Ca₃Zn₂Bi₄ in C2/m, No. 12 by r2SCAN+rVV10 => average interband ε₂ between 800 and 2500 nm 6.6
TiCo6Al in P4/mmm by DFT-r2SCAN => Vzz(Ti) -0.02 ×10²¹ V/m², Vzz(Al) 0.06 ×10²¹ V/m², aluminum electric field gradient (EFG) asymmetry parameter 0.00, unsigned quadrupole coupling constant (QCC) of Al 0.222 MHz, highest Al NQR frequency 0.066 MHz
ScIr4Al3 in P4/mmm by DFT-r2SCAN => formation energy -1.1 eV/atom
Rb3KMo2O8 in P-3m1 by DFT-r2SCAN => volume per atom 20 Å3/atom
Sr₂PdAuAl₄ in Amm2, No. 38 by DFT-r2SCAN => N(EF) including spin-orbit coupling 0.42 per eV per atom
La₄B₂N₅ in C2/m, No. 12 by DFT-r2SCAN => N(EF) 0.11 per eV per atom
Zn₅Ga₄Al in Pmmn, No. 59 by DFT-r2SCAN => formation energy 0.1 eV/atom
Heusler ScPd2Sn in Fm-3m by DFT-r2SCAN => unscreened Drude ħω_p 4.53 eV, ħω of the lowest plasmon 13.00 eV, −ε1/ε2 at 633 nm 0.45, αs (opaque sample) 47 %, luminous transmittance T_lum for a 10 nm thin film 42 %, average interband ε₂ between 800 and 2500 nm 23
Sr₂NiH₅ in I4mm, No. 107 by DFT-r2SCAN => effective mass of electrons 0.96 m₀
Sr₃Fe₂MoO₉ in C2/m, No. 12 by r2SCAN+U => volume per atom 12 Å3/atom
C₅H₄AgN₅O₄ in P2₁/c, No. 14 by r2SCAN+rVV10 => avg. Bader vol. (Ag) 20.3 Å³, avg. Bader vol. (C) 8.0 Å³, avg. Bader vol. (O) 15.5 Å³, avg. Bader vol. (N) 11.5 Å³, avg. Bader vol. (H) 4.2 Å³
MgCu₂Zn₆ in Immm, No. 71 by DFT-r2SCAN => Vzz(Mg) 0.59 ×10²¹ V/m², magnesium electric field gradient (EFG) asymmetry parameter 0.17, unsigned quadrupole coupling constant (QCC) of Mg 2.85 MHz, highest Mg NQR frequency 0.850 MHz, Vzz(Cu) -0.47 ×10²¹ V/m², copper electric field gradient (EFG) asymmetry parameter 0.32
Mg₂ScO₂(BO₃) in Pbam, No. 55 by r2SCAN shifted to the HSE06 gap => na(589 nm) 1.78, refractive index along the b axis at 589 nm 1.74, index of refraction for c-polarized light (589 nm) 1.79
SrSn₂Te₃ in Immm, No. 71 by r2SCAN + SOC => spin-orbit-induced spin splitting in the valence band 0.00 meV, spin-splitting coefficient αVB 0.00 eV Å, magnitude of the conduction-band spin splitting 0.00 meV, spin-splitting parameter α of the conduction band 0.00 eV Å
Y₄Co₇Si₆ in Im-3m, No. 229 by DFT-r2SCAN => 4d-projected local density of states at the Fermi level per eV per yttrium atom 0.53, 3d-projected local density of states at the Fermi level per eV per cobalt atom 0.70, 3p-projected local density of states at the Fermi level per eV per silicon atom 0.35
Cs₂ZnSn₃Se₈ in P2₁2₁2₁, No. 19, 119Sn Mössbauer parameters by r2SCAN+rVV10 => mean IS (vs. CaSnO₃ or SnO₂) 1.59 mm/s
La₂RhAu₃Ge₄ in P-4m2, No. 115 by DFT-r2SCAN => computed band gap including spin-orbit coupling 0.00 eV
Zn₃Ga₂Al in P6₃/mmc, No. 194 by DFT-r2SCAN => unsigned quadrupole coupling constant (QCC) of Al 2.60 MHz, highest Al NQR frequency 0.781 MHz
Li₄PdP₂S₈ in P-1, No. 2 by r2SCAN shifted to the HSE06 gap => direct absorption edge (α = 1 μm⁻¹) 3.04 eV, computed energy difference ΔE (absorption onset minus band gap) 0.30 eV, direct absorption edge (α = 10 μm⁻¹) 3.86 eV, α at 589 nm (direct transitions only) 0.00 per μm, theoretical maximum power conversion efficiency of a 0.5 μm thick solar cell from direct absorption 3.4 %
SrAg₆In₂ in P4/mmm, No. 123 by DFT-r2SCAN => intraband plasma frequency 5.53 eV, square root of the mean-square Fermi velocity 8.33 ×10⁵ m/s, λ × ρ0 14.0 ×10⁻¹⁶ Ω m², smallest principal plasma frequency 5.14 eV, maximum plasma frequency 5.71 eV, product of bulk resistivity and mean free path (ρ0λ) along the optimal axis 12.7 ×10⁻¹⁶ Ω m²
Ag₂FeInO₄ in P-3m1, No. 164 by r2SCAN+U => basal-plane hole effective mass 2.2 m₀, m*h,∥c 6.3 m₀
BaMg2Ni9 in R-3m by DFT-r2SCAN => formation energy 0.0 eV/atom
lanthanum vanadite (LaVO₃) in Imma, No. 74 by r2SCAN+U => linear pressure coefficient of Eg -8.6 meV/GPa, computed V(dE_g/dV) 1.55 eV, computed direct-gap volume deformation potential aV 0.69 eV, volume dependence of the magnetic moment, ∂ln m/∂ln V 0.28, K 180 GPa
TbCuAs₂ in P4/nmm, No. 129 by DFT-r2SCAN => volume per atom 19 Å3/atom; vs measured: volume 18.83 Å³/atom (293 K, diffraction)